First-principles data

crystal & space group & case & theory & remark & result & observed \\
\hline
Ru$_{3}$ReTa$_{4}$ & Im$\bar{3}$m & - & GGA-PBE & - & magnetization M 0.00 μB per atom & - \\
K2PdF4 & P4/mmm & - & r²SCAN+rVV10 & - & calculated density 3.51 g/cm^3; E$_{hull}$ (compound itself excluded from the hull) -22 meV atom⁻¹; cohesive energy 3.81 eV per atom & - \\
V$_{2}$CoNiO$_{6}$ & P1 & - & r²SCAN+rVV10 & - & magnetization M 0.30 μB per atom & - \\
C15 YIr2 & Fd-3m & - & GGA-PBE & - & K$_{0}$ 198 GPa & - \\
SCl5F & P-43m & - & r²SCAN+D4 & - & magnetization M 0.00 μB per atom & - \\
Be$_{3}$CuCo$_{2}$ & P4/mmm & no spin & r²SCAN & - & cell volume per atom 8.8 Å^3/atom & - \\
KBiP2S6 & Pc & - & r²SCAN+rVV10 & - & formation energy from the elements -0.62 eV per atom & - \\
Sr2MgWO6 & R-3 & - & r²SCAN & - & magnetization M 0.00 μB per atom & - \\
Gd2In & P63/mmc & - & GGA-PBE & - & formation energy from the elements -0.39 eV per atom & - \\
MnCoAs & P-62m & - & r²SCAN & - & calculated density 7.95 g/cm^3; cohesive energy 3.89 eV per atom; density of states at the Fermi energy 0.475 per eV per atom & - \\
SrCd2Ge2 & I4/mmm & - & r²SCAN & - & magnetization M 0.00 μB per atom & - \\
SnIrHf & F$\bar{4}$3m & - & GGA-PBE & - & calculated density 12.56 g/cm^3; cohesive energy 6.32 eV per atom; density of states at the Fermi energy 1.33 per eV per atom & - \\
NaB$_{2}$AsO$_{6}$ & P1 & - & r²SCAN & - & cell volume per atom 11.4 Å^3/atom & - \\
CoAlB$_{2}$O$_{6}$ & R$\bar{3}$ & - & GGA-PBE & - & formation energy from the elements -2.13 eV per atom & - \\
Y$_{2}$TlFrTe$_{4}$ & P2/m & - & HSE & - & theoretical E$_{g}$ 2.04 eV & - \\
CaY2ThTe6 & P21/m & - & r²SCAN+rVV10 & - & calculated density 5.61 g/cm^3; E$_{hull}$ (compound itself excluded from the hull) 34 meV atom⁻¹; cohesive energy 4.85 eV per atom & - \\
CdGd$_{3}$N & Pm$\bar{3}$m & - & r²SCAN & - & K$_{0}$ 79 GPa & - \\
copper(III) fluoride & Pm$\bar{3}$m & - & r²SCAN & - & magnetization M 0.00 μB per atom & - \\
double perovskite MnCoY$_{2}$O$_{6}$ & - & - & r²SCAN+U+rVV10 & - & magnetization M 0.60 μB per atom & - \\
Ta$_{2}$NpO$_{6}$ & P4/mmm & - & r²SCAN & - & calculated density 9.32 g/cm^3; E$_{hull}$ (compound itself excluded from the hull) 41 meV atom⁻¹; cohesive energy 7.31 eV per atom; density of states at the Fermi energy 0.29 per eV per atom & - \\
MgSr$_{2}$P$_{2}$ & Cmc2$_{1}$ & - & HSE & - & theoretical minimum direct energy gap 2.21 eV & - \\
Ba2Mn3As4 & Amm2 & - & HSE & - & theoretical E$_{g}$ 0.56 eV & - \\
Mo$_{2}$LiS$_{4}$F & P3m1 & - & r²SCAN+rVV10 & - & theoretical E$_{g}$ 1.25 eV & - \\
SrFeO4 & I41/a & - & r²SCAN+U & - & calculated density 4.18 g/cm^3; E$_{hull}$ (compound itself excluded from the hull) 213 meV atom⁻¹ & - \\
copper thiochromite & Cmmm & - & GGA-PBE & - & magnetization M 0.00 μB per atom & CuCr2S4 (Fd-3m): saturation moment per atom 0.6571 μB (polycrystal, 4.2 K, pendulum magnetometer) \\
CsCuZrSe3 & Cmcm & - & GGA-PBE & - & formation energy from the elements -1.15 eV per atom & - \\
Co2Ga2Ge & P-4c2 & - & GGA-PBE & - & cell volume per atom 13.9 Å^3/atom & - \\
orthorhombic dicalcium silicide & - & - & r²SCAN & - & theoretical minimum direct energy gap 0.54 eV & band gap 0.9 eV (298 K) \\
AgBF4 & I41/a & - & GGA-PBE & - & theoretical E$_{g}$ 3.00 eV & - \\
FeVB$_{2}$O$_{6}$ & R$\bar{3}$ & - & r²SCAN+U & - & largest site-resolved magnetic moment 4.05 Bohr magnetons; volume magnetization μ$_{0M}$ 0.39 T; energy of the lowest non-ferromagnetic order relative to the ferromagnetic state -65 meV per magnetic atom & - \\
BaNdCr2O6 & P4/mmm & - & GGA-PBE & 4f moments left out & largest site-resolved magnetic moment 1.85 Bohr magnetons; energy of the lowest non-ferromagnetic order relative to the ferromagnetic state -109 meV per magnetic atom & - \\
GaLi$_{5}$S$_{4}$ & P2$_{1}$/m & - & r²SCAN & - & formation energy from the elements -1.37 eV per atom & - \\